Simulation summary

With PBEsol, we obtain for SnGeTe₂ (space group Imma) an energy of formation of -0.2 eV/atom.
With PET-OMAD-S (machine-learned potential), we obtain for Al₃NPAs (space group Imm2) an energy of formation of -0.6 eV/atom.
With PBE+D3(BJ), we obtain for PdS2 (space group Pbca) an energy of formation of -0.4 eV/atom. Experiment gives it a formation enthalpy of -78 kJ/mol (give or take 0.044, at 298 K).
Calculations on rock-salt TiN (space group Fm-3m) with PBEsol yield an energy of formation of -2.0 eV/atom. Experiment gives it a formation enthalpy of -336.2 kJ/mol, or -1.742 eV/atom (B1, 298 K).
Calculations on Al2TaNbO8 (space group Imm2) with PBE (remark: doubtful: it includes the strain energy of another functional's geometry) yield an energy of formation of -2.8 eV/atom.
Calculations on Sn₂CSi (space group R3m) with PET-OMAD-S (machine-learned potential) yield an energy of formation of 0.5 eV/atom.
With PET-OMat-S (machine-learned potential), we obtain for Co₁₀Pt₅Ni (space group Pm) an energy of formation of -0.1 eV/atom.
With PBE+D3(BJ), we obtain for Ga₂Se₂Te (space group R3m) an energy of formation of -0.3 eV/atom.